Calculated properties

hcp yttrium in #194
functional: PBE0
shear modulus (isotropic average): 33.3 GPa
E_iso: 79.7 GPa
ν (polycrystalline): 0.197
single-crystal elastic constant C11: 89.3 GPa
single-crystal elastic constant C12: 30.6 GPa
single-crystal elastic constant C13: 13.0 GPa
experiment: shear modulus 25.5 GPa (α), Young's modulus 63.5 GPa (CRC handbook value), Poisson's ratio 0.265 (hcp), C11 77.9 GPa (295 K, measured values compiled by Hearmon), C12 28.5 GPa (hexagonal, single crystal, 298 K, adiabatic), C13 20 GPa

chalcopyrite CuGaSe2 in I-42d
functional: GGA-PBEsol
shear modulus (isotropic average): 30.9 GPa
E_iso: 81.0 GPa
ν (polycrystalline): 0.310
single-crystal elastic constant C11: 96.8 GPa
single-crystal elastic constant C12: 58.1 GPa
single-crystal elastic constant C13: 58.1 GPa

orthorhombic CuFe2S3
functional: r2SCANh
shear modulus (isotropic average): 24.9 GPa
E_iso: 66.6 GPa
ν (polycrystalline): 0.339
single-crystal elastic constant C11: 107 GPa
single-crystal elastic constant C12: 43.7 GPa
single-crystal elastic constant C13: 48.0 GPa

PbFCl-type strontium chloride fluoride
functional: B3LYP
shear modulus (isotropic average): 22.9 GPa
E_iso: 59.3 GPa
ν (polycrystalline): 0.292
single-crystal elastic constant C11: 84.6 GPa
single-crystal elastic constant C12: 25.0 GPa
single-crystal elastic constant C13: 37.0 GPa
experiment: C11 93.8 GPa (ultrasonic and Brillouin scattering), C12 29.6 GPa (ultrasonic and Brillouin scattering)

α-quartz-type gallium(III) arsenate in #152
functional: BEEF-vdW
shear modulus (isotropic average): 24.6 GPa
E_iso: 60.7 GPa
ν (polycrystalline): 0.234
single-crystal elastic constant C11: 59.2 GPa
single-crystal elastic constant C12: 20.7 GPa
single-crystal elastic constant C13: 25.3 GPa
experiment: C11 59.3 GPa (by Brillouin spectroscopy, on a single crystal), C12 21.1 GPa (single crystal, Brillouin spectroscopy)

ZnO (zinc monoxide)
functional: LAK
shear modulus (isotropic average): 44.5 GPa
E_iso: 121 GPa
ν (polycrystalline): 0.363
single-crystal elastic constant C11: 204 GPa
single-crystal elastic constant C12: 120 GPa
single-crystal elastic constant C13: 111 GPa
experiment: shear modulus 46 GPa (polycrystal, 298 K), Young's modulus 123 GPa, Poisson's ratio 0.357 (wurtzite, single crystal, 293 K, Hill average from single-crystal constants, ultrasonic pulse), C11 209.7 GPa (single crystal), C12 117.7 GPa (hexagonal), C13 101.3 GPa (hexagonal, single crystal, 293 K, ultrasonic)

L12 FeNi3 in Pm-3m
functional: r2SCAN+D3
shear modulus (isotropic average): 110 GPa
E_iso: 282 GPa
ν (polycrystalline): 0.285
single-crystal elastic constant C11: 307 GPa
single-crystal elastic constant C12: 174 GPa
single-crystal elastic constant C13: 174 GPa
experiment: C11 246 GPa (298 K), C12 148 GPa (298 K)

zinc-blende CdTe in F-43m
functional: rVV10
shear modulus (isotropic average): 11.9 GPa
E_iso: 32.3 GPa
ν (polycrystalline): 0.353
single-crystal elastic constant C11: 46.1 GPa
single-crystal elastic constant C12: 32.1 GPa
single-crystal elastic constant C13: 32.1 GPa
experiment: shear modulus 13.9 GPa (polycrystal), Young's modulus 36.52 GPa (cubic), Poisson's ratio 0.41 (zincblende), C11 55.7 GPa (zincblende, 77 K), C12 36.5 GPa (zinc blende)

Pd (palladium)
functional: AM05
shear modulus (isotropic average): 53.4 GPa
E_iso: 147 GPa
ν (polycrystalline): 0.379
single-crystal elastic constant C11: 246 GPa
single-crystal elastic constant C12: 182 GPa
single-crystal elastic constant C13: 182 GPa
experiment: shear modulus 43 GPa (polycrystal, coarse-grained, fully dense), Young's modulus 117 GPa (cold worked), Poisson's ratio 0.393 (polycrystal, 291 K, pure, cast), C11 227 GPa (cubic, single crystal, 298 K, adiabatic), C12 177.1 GPa (single crystal, 293 K, ultrasonic)

orthorhombic perovskite samarium scandium oxide
functional: r2SCANh
shear modulus (isotropic average): 91.9 GPa
E_iso: 236 GPa
ν (polycrystalline): 0.283
single-crystal elastic constant C11: 321 GPa
single-crystal elastic constant C12: 124 GPa
single-crystal elastic constant C13: 134 GPa

galenobismutite (PbBi2S4)
functional: RPBE
remark: it relaxed far from the starting structure
shear modulus (isotropic average): 11.2 GPa
E_iso: 27.9 GPa
ν (polycrystalline): 0.250
single-crystal elastic constant C11: 23.8 GPa
single-crystal elastic constant C12: 6.2 GPa
single-crystal elastic constant C13: -1.8 GPa

normal spinel magnesium aluminium oxide
functional: vdW-DF2
shear modulus (isotropic average): 100 GPa
E_iso: 252 GPa
ν (polycrystalline): 0.258
single-crystal elastic constant C11: 251 GPa
single-crystal elastic constant C12: 134 GPa
single-crystal elastic constant C13: 134 GPa
experiment: shear modulus 106 GPa (294 K, impulse excitation of vibration), Young's modulus 260 GPa (spinel, 298 K), Poisson's ratio 0.266 (spinel), C11 292.2 GPa (spinel, single crystal), C12 153 GPa (cubic, single crystal)